| Formula | Space group | System | Theory | Remark | Highest optical phonon frequency at Γ [cm^-1] | expt. |
|---|---|---|---|---|---|---|
| Si5C3 | R3m | +2% uniaxial strain along [0001] | r2SCAN | without LO-TO splitting | 789 | - |
| FeNi3S4 | P-43m | - | r2SCAN | doubtful; without LO-TO splitting | 388 | - |
| C2H2O4 | P21/c | at 3 GPa | MACE-MPA-0+D3(BJ) (machine-learned potential) | doubtful: it relaxed to a cell whose proportions differ from the given one's by over 8%; without LO-TO splitting | 2389 | - |
| In6AlAs6Sb | R3m | - | r2SCAN | without LO-TO splitting | 355 | - |
| ScHfMo4 | F-43m | at 2.5 GPa | HSE06 | without LO-TO splitting | 327 | - |
| TaNbPd2 | P4mm | - | PBEsol | without LO-TO splitting | 219 | - |
| Lu2SnSe | R-3m | - | PBEsol | without LO-TO splitting | 174 | - |
| NiZnAl | Pmmm | - | PBEsol | without LO-TO splitting | 382 | - |
| Be3Hg2SSe4 | R3m | - | r2SCAN | without LO-TO splitting | 615 | - |
| ZnTiN2 | I-42d | - | PET-MAD-S 1.6 (machine-learned potential) | without LO-TO splitting | 706 | - |
| WPtCuZn | F-43m | - | PET-OMAD-S (machine-learned potential) | without LO-TO splitting | 180 | - |
| Sn3O4 | P2_1/c | +2% uniaxial strain along [001] | rVV10 | without LO-TO splitting | 646 | Sn3O4 (monoclinic, P21/c): highest zone-centre phonon = 700 cm⁻¹ (film, 295 K, Raman) |
| TiTaGaC | P-3m1 | - | PBEsol | without LO-TO splitting | 700 | - |
| Sc2S | I4/mmm | - | PBEsol | without LO-TO splitting | 303 | - |
| KLiZnO2 | P3m1 | - | PBEsol | without LO-TO splitting | 552 | - |
| AgAlSnS4 | I-4 | - | PBEsol | without LO-TO splitting | 440 | - |